First-principles data

Formula; Space group; System; Method; Remark; Result; lab value
monoclinic Tl₅GeS₄; C2/m, no. 12; -; vdW-DF3-opt2; -; atomic volume 30 A^3/atom; -
trigonal Pd₁₅B₂(0001); P3, no. 143; slab: large; r2SCAN meta-GGA; -; "E_ads(H) from r2SCAN -0.70 eV; E_ads(O) from r2SCAN 0.99 eV; E_ads(H) − E_ads(O) (r2SCAN) -1.70 eV"; -
cubic ScBe₂; Fd3̄m, no. 227; -; r2SCAN meta-GGA; -; incompressibility 93 GPa; -
rhombohedral Ca₂Ir₅Ga₂(112̄6); R3̄m, no. 166; -; r2SCAN meta-GGA; -; surface energy per unit area 1.8 J m⁻²; -
tetragonal Pr₂Y₃Pt₂Bi; I4̄2m, no. 121; -; r2SCAN meta-GGA; -; incompressibility 60 GPa; -
monoclinic MnRu₂Ga₃; C2, no. 5; -; r2SCAN meta-GGA; -; atomic volume 14 A^3/atom; -
monoclinic Cu₂Ti₃Ta₂O₁₃; C2/c, no. 15; -; r2SCAN+U; -; "maximum local magnetic moment 0.60 μB; magnetization 0.00 T; magnetic energy difference ΔE = E_other − EFM (lowest-energy other order) -34 meV per magnetic atom"; -
tetragonal ZrRuIr₂; P4/mmm, no. 123; -; r2SCAN meta-GGA; -; incompressibility 273 GPa; -
cubic Ti₂FeCo₃Ga₂; Pn3̄m, no. 224; -; r2SCAN meta-GGA; -; atomic volume 12 A^3/atom; -
Cu2AlTe3; Cmc21; -; DFT (PBEsol); -; calculated electronic band gap 0.0 eV; -
monoclinic HgCd₂TeSe₂; Cc, no. 9; -; r2SCAN+rVV10; -; atomic volume 30 A^3/atom; -
Ba3Cr2S6; R-3c; -; r2SCAN meta-GGA; -; magnetic moment per atom 0.0 μ_B/atom; -
ThSiC2; P212121; -; r2SCAN meta-GGA; -; atomic volume 14 A^3/atom; -
monoclinic BaMg₂CdGa₂Ge₂O₁₀F₂; C2, no. 5; -; HSE06 hybrid DFT; -; calculated electronic band gap 4.6 eV; -
tetragonal MgAu₃; I4/mmm, no. 139; -; r2SCAN meta-GGA; -; "crystal density 14.79 g/cm^3; formation energy with respect to competing phases 5 meV per atom; cohesive energy 3.40 eV per atom; Fermi-level density of states 0.24 per eV per atom"; -
triclinic Al₈O₇Cl₈; P1̄, no. 2; -; r2SCAN+rVV10; -; "shear modulus G 34 GPa; E-modulus 84 GPa"; -
rhombohedral Hf₂OsC; R3̄m, no. 166; -; r2SCAN meta-GGA; -; "crystal density 15.32 g/cm^3; cohesive energy 7.66 eV per atom; Fermi-level density of states 0.59 per eV per atom"; -
trigonal ordered W₀.₅Mo₀.₅SeS(112̄0); P3m1, no. 156; -; r2SCAN+rVV10; -; surface energy per unit area 2.0 J m⁻²; -
monoclinic potassium hexafluorocuprate(III); P2₁/c, no. 14; -; r2SCAN meta-GGA; the magnetic order is undecided; "maximum local magnetic moment 1.22 μB; magnetization 0.00 T; magnetic energy difference ΔE = E_other − EFM (lowest-energy other order) 0.0 meV per magnetic atom"; -
orthorhombic WNiPt; Pmmn, no. 59; -; r2SCAN meta-GGA; -; "crystal density 17.64 g/cm^3; cohesive energy 6.27 eV per atom; Fermi-level density of states 0.57 per eV per atom"; -
KMo2SbSe; P-6m2; -; r2SCAN+rVV10; -; incompressibility 28 GPa; -
monoclinic MnIr₅; P2/m, no. 10; -; r2SCAN meta-GGA; -; "shear modulus G 195 GPa; E-modulus 484 GPa"; -
Y2Pt; Pnma; (011) surface; r2SCAN meta-GGA; -; surface energy per unit area 1.2 J m⁻²; -
CdS2; P21/c; -; r2SCAN+rVV10; -; incompressibility 70 GPa; -
tetragonal Zr₂TiGeO₈; I4̄, no. 82; -; HSE06 hybrid DFT; -; calculated min. direct gap 5.19 eV; -
orthorhombic Hf₁₂Re₃Os₆Ag₅; Cmmm, no. 65; -; r2SCAN meta-GGA; -; "crystal density 15.90 g/cm^3; formation energy with respect to competing phases 12 meV per atom; cohesive energy 6.70 eV per atom; Fermi-level density of states 0.31 per eV per atom"; -
Ti4MoCo3; P4/mmm; (110) surface; r2SCAN meta-GGA; on (110), O next to Mo and Ti, H to Co and Ti; "r²SCAN barrier height ΔE‡ for dissociating adsorbed H₂O 0.33 eV; r2SCAN dissociative adsorption energy of H₂O (adjacent fragments) -3.25 eV; transition-state (TS) energy for H₂O splitting at the r2SCAN level -0.57 eV"; -
tetragonal cadmium silicon phosphide; I4̄2d, no. 122; -; r2SCAN+rVV10; -; enthalpy of formation -0.3 eV per atom; formation enthalpy -108.8 kJ/mol
triclinic K₂Ni₇O₁₄; P1̄, no. 2; -; r2SCAN+U; -; "crystal density 3.87 g/cm^3; formation energy with respect to competing phases 32 meV per atom"; -
hexagonal SrIrO₃; P6₃22, no. 182; -; r2SCAN meta-GGA; -; atomic volume 14 A^3/atom; -
monoclinic Ni₂Ga₃; Cm, no. 8; -; r2SCAN meta-GGA; -; "crystal density 7.98 g/cm^3; formation energy with respect to competing phases 61 meV per atom; cohesive energy 3.93 eV per atom; Fermi-level density of states 0.33 per eV per atom"; -
tetragonal CaCdZn₂F₈; I4̄, no. 82; -; a hybrid's calculation of manganese's light (HSE06 ΔSCF on r2SCAN+U's structure, scaled to measurement); -; luminescence energy of divalent manganese 2.21 eV; -